DFT results

Formula, Symmetry, Case, Functional, Remark, Result, experiment
PbHgS2, R3m, -, DFT (LDA), -, hole mass (harmonic mean over directions) 0.631 m_e, -
Ni2OSI2, #25, applied [010]–[001] shear of +3.6%, DFT (LDA), doubtful: it relaxed to a cell whose proportions differ from the given one's by over 8%, energy relative to the unstrained cell 0.306 meV/atom; shear stress 0.181 GPa, -
NiPtFeMn, #99, -, DFT-PBE, not the ground state, magnetic moment 1.93 μB per atom, -
GaInSc2O6, #164, -, SevenNet-l3i5 (machine-learned potential), -, shear modulus (Hill average) 42.26 GPa; Young's modulus (Hill average) 116.1 GPa; elastic constant C11 223.7 GPa; elastic constant C12 181.2 GPa; elastic constant C13 82.55 GPa; elastic constant C33 247.5 GPa, -
Sn3MgO4, #99, -, MACE-MPA-0+D3(BJ) (machine-learned potential), without LO-TO splitting, highest zone-center phonon 613 cm⁻¹, -
NaCuO, I4/mmm, -1.5% uniaxial strain along [100], CHGNet 0.3.0+D3(BJ) (machine-learned potential), -, volume 14.6 Å³ per atom, unstrained NaCuO (I4/mmm): volume = 15.27 Å³/atom (diffraction)
BiAlS3, R3c, at 0.5 GPa, DFT-PBEsol, -, lattice constant a 6.608 Å; lattice constant c 16.48 Å; density 5.311 g/cm³; mean distance to the nearest neighbour 2.455 Å; shortest distance from Al to its first shell of neighbours 2.381 Å; longest distance from Al to its first shell of neighbours 2.480 Å, -
CrFe3V4O16, C2, -, PBE+U, -, formation energy -2.13 eV per atom, -